{"formula": "AlB3N4", "sg": "P-4m2", "case": "-0.75% biaxial strain in the (100) plane", "xc": "PBE+D3(BJ)", "cell volume per atom [A^3/atom]": 6.8}
{"formula": "sphalerite ZnTe", "case": "under an applied pressure of 0.5 GPa", "xc": "Stillinger-Weber (force field)", "cell volume per atom [A^3/atom]": 28.1, "measured": "ZnTe (F-43m) at ambient pressure: volume 28.22 Å³/atom (diffraction)"}
{"formula": "trigonal SrGaSnH", "sg": "No. 156", "xc": "PBEsol", "cell volume per atom [A^3/atom]": 21.3, "measured": "volume 22.59 Å³/atom (diffraction)"}
{"formula": "cubic Ag₂AuGe", "sg": "No. 216", "xc": "r²SCAN", "cell volume per atom [A^3/atom]": 17.6}
{"formula": "zinc-blende CdSe", "sg": "F-43m", "case": "+1.6% biaxial strain in the (001) plane", "xc": "MACE-MPA-0 (machine-learned potential)", "cell volume per atom [A^3/atom]": 30.5, "measured": "unstrained CdSe (P63mc): volume 28.05 Å³/atom (diffraction)"}
{"formula": "Mg3BPb", "sg": "Pm-3m", "xc": "LDA", "cell volume per atom [A^3/atom]": 19.2}
{"formula": "rhombohedral InBNSb", "sg": "No. 160", "xc": "MACE-MPA-0 (machine-learned potential)", "cell volume per atom [A^3/atom]": 18.1}
{"formula": "MgCdSe2", "sg": "R-3m", "xc": "revPBE", "cell volume per atom [A^3/atom]": 23.2}
{"formula": "wurtzite BP", "xc": "PET-OMat-S+D3(BJ) (machine-learned potential)", "cell volume per atom [A^3/atom]": 11.4, "measured": "BP (F-43m): volume 11.68 Å³/atom (diffraction)"}
{"formula": "hexagonal TaP", "sg": "No. 194", "xc": "PBEsol", "cell volume per atom [A^3/atom]": 15.4}
{"formula": "tetragonal SrHBr", "sg": "No. 129", "xc": "PET-OMAD-S (machine-learned potential)", "cell volume per atom [A^3/atom]": 20.8, "measured": "volume 21.99 Å³/atom (diffraction)"}
{"formula": "MoTaC2", "sg": "R3m", "xc": "r2SCAN+SOC", "cell volume per atom [A^3/atom]": 13.3}
{"formula": "CV2", "sg": "P-3m1", "xc": "r²SCAN", "cell volume per atom [A^3/atom]": 10.8, "measured": "CV2 (Pbcn): volume 10.99 Å³/atom (diffraction)"}
{"formula": "wurtzite BeTe", "xc": "PET-OMAD-S (machine-learned potential)", "cell volume per atom [A^3/atom]": 22.1}
{"formula": "cubic K₃LiBr₄", "sg": "No. 221", "xc": "PBE+D3", "cell volume per atom [A^3/atom]": 33.3}
{"formula": "wurtzite GaN", "sg": "No. 186", "case": "(0001) plane strained biaxially by -2.25%", "xc": "LDA", "cell volume per atom [A^3/atom]": 10.8, "measured": "unstrained GaN (P63mc): volume 11.52 Å³/atom (diffraction)"}
{"formula": "B2 HfRu", "xc": "SevenNet-0 (machine-learned potential)", "cell volume per atom [A^3/atom]": 17.1, "measured": "volume 16.77 Å³/atom (diffraction)"}
{"formula": "antiperovskite Sr₃NSb", "xc": "LAK", "cell volume per atom [A^3/atom]": 28.7}
{"formula": "wurtzite CdTe", "xc": "PET-OMAD-S (machine-learned potential)", "cell volume per atom [A^3/atom]": 34.3, "measured": "CdTe (F-43m): volume 34.01 Å³/atom (diffraction)"}
{"formula": "zinc-blende AlAs", "sg": "No. 216", "case": "under uniaxial strain of -1% in the [001] direction", "xc": "PET-MAD-S 1.6 (machine-learned potential)", "cell volume per atom [A^3/atom]": 22.8, "measured": "unstrained AlAs (F-43m): volume 22.67 Å³/atom (diffraction)"}
{"formula": "rhombohedral ZrTiSi", "sg": "No. 160", "xc": "PBEsol", "cell volume per atom [A^3/atom]": 19.0}
{"formula": "Heusler ZrNi₂In", "sg": "No. 225", "xc": "PBEsol", "cell volume per atom [A^3/atom]": 15.1}
{"formula": "CO₂-V", "xc": "PBEsol", "cell volume per atom [A^3/atom]": 7.6, "measured": "CO2 (Pa-3): volume 14.82 Å³/atom (150 K, diffraction)"}
{"formula": "B11 TiAg", "sg": "P4/nmm", "xc": "EAM (force field)", "cell volume per atom [A^3/atom]": 17.7, "measured": "TiAg (P4/mmm): volume 17.17 Å³/atom (diffraction)"}